[GGA-PBE] Fe₂Co₄PbSi (iron cobalt lead silicide) (R-3m), -1% biaxial strain in the (0001) plane: calculated E_g = 0.00 eV
[PBE+D3(BJ)] PbSb2O6-type strontium metaantimonate (P-31m), -1% uniaxial strain along [0001] (remark: doubtful): hole effective mass (harmonic mean over directions) = 3.764 mₑ
[PET-OMat-S+D3(BJ) (machine-learned potential)] strontiofluorite (strontium fluoride): mean atomic volume = 16.5 A^3/atom; vs measured: volume 16.26 Å³/atom (diffraction)
[PET-OMAD-S+D3(BJ) (machine-learned potential)] In₂AlAs₃ (indium aluminum arsenide) (P3m1): K_0 = 63 GPa
[LDA] ordered Sc₀.₅Ga₀.₅N (Cm), -2.25% biaxial strain in the (001) plane, other dimensions held: hole effective mass (harmonic mean over directions) = 0.531 mₑ, E(ε) − E(0) = 15.70 meV per atom, mean in-plane normal stress in the tension-positive convention = -9.467 GPa
[SevenNet-l3i5 (machine-learned potential)] Hf2Zr3O10 (R-3m): C44 = 146.5 GPa, Poisson's ratio (Hill) = 0.318, polycrystalline longitudinal elastic wave velocity v_l = 6.874 km s⁻¹, aggregate shear-wave velocity V_S = 3.553 km s⁻¹, Debye temperature (elastic) = 529.5 K
[PBEsol+U] ordered W₀.₅Mo₀.₅O₃, two-dimensional crystal, +1.5% biaxial strain in its plane (remark: doubtful): ionisation energy = 7.88 eV
[GGA-PBE] Zr₂InTe₃ (zirconium indium telluride) (P-3m1): formation energy = -0.59 eV per atom
[GGA-PBEsol] A15 trivanadium silicide (Pm-3n): mean atomic volume = 12.5 A^3/atom; vs measured: volume 13.24 Å³/atom (diffraction)
[PBE+D3(BJ)] V₄S₃Se₃Te₂ (Pm): theoretical density = 5.702 g cm⁻³, mean distance to the closest neighbouring atom = 2.430 Å, cell length a = 5.688 Å, length of lattice vector b = 3.290 Å, c lattice constant = 12.32 Å, lattice angle β of the conventional cell = 90.12 deg
[PBE+D3] ordered Sn₀.₁₂₅Si₀.₈₇₅C (P3m1), -1% uniaxial strain along [0001]: mean atomic volume = 11.0 A^3/atom
[LDA] PbCd₃Se₄ (lead cadmium selenide) (Cm), -1.2% biaxial strain in the (100) plane: cell length a = 15.17 Å, length of lattice vector b = 4.285 Å, c lattice constant = 6.894 Å, theoretical density = 6.614 g cm⁻³, mean distance to the closest neighbouring atom = 2.624 Å, min. Cd–1NN distance = 2.554 Å
[HSE] ordered Mg₀.₇₅Hg₀.₂₅O (P2/m): calculated E_g = 1.38 eV
[GGA-PBE] WO3 (P4/nmm): mean atomic volume = 14.3 A^3/atom; vs measured: volume 13.83 Å³/atom (diffraction)
[PBE0] zinc blende cadmium sulphide: calculated E_g = 2.49 eV; vs measured: band gap 2.42 eV (sphalerite, 298 K)
[LDA] cubic perovskite BZO, started as Pm-3m: calculated E_g = 3.02 eV; vs measured: band gap 4.8 eV (cubic perovskite, powder, UV-visible spectroscopy)